Computed values

r²SCAN predicts that B2 MnNi(110) (6.2 Å thick film) has a work function of 4.48 eV.
r²SCAN gives Cd substituting for Pd (11-fold site) in Pt3Pd3GeSi2 (Amm2) (16.7% Cd) a density of states within about 0.4 eV of the Fermi level of 0.193 states/eV per atom.
PBEsol gives Hg_{Al} in AlBN2 (Pmc21) (with 12.5% mercury) a lattice constant a of 2.802 Å, a lattice constant b of 5.116 Å, a lattice constant c of 4.626 Å, a mean distance from the doped site to its 4 nearest neighbours of 2.134 Å and a change in volume per atom of 2.944 %.
PBE predicts that the (110) surface of half-Heusler TiCoSb (F-43m) (12.5 Å film) has an electron affinity of 4.06 eV.
PBE+D3(BJ) gives GeP (germanium phosphide) (C2/m) a calculated smallest direct gap of 0.376 eV. Measurements on it find a band gap of 0.9 eV.
PBE gives WNb2CN2(010) (Amm2) (5.9 Å thick film) a work function of 4.19 eV.
r2SCAN+rVV10 gives VLi6PO8 (Pm) (remark: doubtful) an electron effective mass of 7.73 m_e.
MACE-MPA-0+D3(BJ) (machine-learned potential) gives In4SeS3 (R3m) a formation energy of -0.58 eV/atom.
PBE+D3(BJ) predicts that a sheet of Zr2S2SeTe (Pm) (2L) (remark: doubtful) has a density of states within about 0.2 eV of the Fermi level of 0.126 states/eV per atom.
PET-MAD-S 1.6 (machine-learned potential) gives In2GaSb3 (Imm2) (remark: without LO-TO splitting) a highest zone-center phonon of 202 cm-1.
LDA predicts that neutral V_{In} (site 5 of 5) in In5P2As3 (Cm) (supercell of 30 atoms) (remark: doubtful) has a net spin moment of the cell of 1 μB.
PBE gives NiFe3B2 (Fmm2) (remark: doubtful: it includes the strain energy of another functional's geometry) a formation energy of -0.24 eV/atom.
PBEsol gives Ni substituting for Si in NbSi2 (P3112) (1 in 18) a lattice constant a of 4.761 Å, a lattice constant c of 6.585 Å, a mean distance from the doped site to its 14 nearest neighbours of 2.805 Å and a change in volume per atom of -0.128 %.
SevenNet-0 (machine-learned potential) gives neutral V_{Li} in ReIrLi2O6 (R-3) (pure-element reservoirs, 40-atom supercell) a formation energy of 2.71 eV.
PBE predicts that a (001)-oriented surface of ZrAs2 (zirconium diarsenide) (Pnma) (18.2 Å thick film) has a surface energy of 1.20 J/m2.
HSE06 gives Sb4SeTe5(010) (C2/m) (8.5 Å thick film) a calculated smallest direct gap of 1.201 eV.
PBEsol gives neutral V_{Al} in AlGaP2 (R3m) (supercell of 28 atoms) (remark: doubtful: the moment doesn't fit the electron count, so bands are partly filled on this k-mesh) a net spin moment of the cell of 1.222 μB and a largest spin moment on one atom of 0.189 μB.
HSE03 predicts that tetragonal strontium titanate (I4/mcm) has a calculated band gap of 3.03 eV. Experimentally, SrTiO3 (I4/mcm) has a band gap of 3.25 eV (perovskite, single crystal, 8 K, time-gated photoluminescence).
PBEsol gives the (111) surface of Au (Fm-3m) (11.8 Å film) a surface energy of 0.96 J/m2. In the lab, Au (fcc, Fm-3m) shows a mean surface energy of 1.4 J/m².
r²SCAN predicts that the (100) surface of O'3-NaNiO2 (C2/m) (5.0 Å film) has a mean distance to the nearest neighbour of 1.923 Å, a distance between the film's outermost nuclei of 4.856 Å and a shortest distance between two atoms of 1.814 Å.
PET-OMat-S (machine-learned potential) predicts that SnAuNi2(110) (Fm-3m) (8.6 Å thick film) has a surface energy of 1.01 J/m2.
GFN1-xTB (tight binding) predicts that Ga3Al2PAs4 (Cm) has a volume of 22.8 Å³/atom.
PET-OMat-S (machine-learned potential) gives a neutral N interstitial in FeNiB2 (C2/m) (24-atom cell, from the pure elements) a formation energy of 3.86 eV.
r2SCAN+rVV10 gives a sheet of SnO (tin monoxide) (Pmn21) (2L) an electron effective mass of 0.43 m_e.
r²SCAN gives a sheet of Nb2PdSe3S3 (remark: doubtful: it includes the strain energy of another functional's geometry) a formation energy of -0.88 eV/atom.
LDA gives ZnMg2O3 (P-3m1) a lattice constant a of 2.963 Å, a lattice constant c of 7.223 Å, a density of 4.899 g/cm³, a mean distance to the nearest neighbour of 2.083 Å and a shortest distance between two atoms of 2.073 Å.
PBEsol+U predicts that N_{O} (site 4 of 5) in Zn3Mg2O5 (R3m) (with 20% nitrogen) (remark: doubtful) has a net spin moment of the cell of 0.169 μB and a largest spin moment on one atom of 0.096 μB.
PET-OMat-S (machine-learned potential) gives CsCl-type PbLi(110) (5.0 Å thick film) a surface energy of 0.37 J/m2.
PET-MAD-S 1.6 (machine-learned potential) gives Al_{Sn} (next to 1 Si and 3 Sn) in Sn2Si3 (C2/m) (on 1 of 12 sublattice sites) a substitution energy of -0.23 eV.
rev-vdW-DF2 gives a sheet of Ni2SSe (P4mm) (3L) a calculated band gap of 0.00 eV.
PET-OMat-S (machine-learned potential) predicts that neutral V_{Al} in AlInYN3 (P3m1) (pure-element reservoirs, 24-atom supercell) has a formation energy of 6.50 eV.
PBEsol+D3 predicts that HgCdCs2Br6 (P-3m1) has an electron effective mass of 0.42 m_e.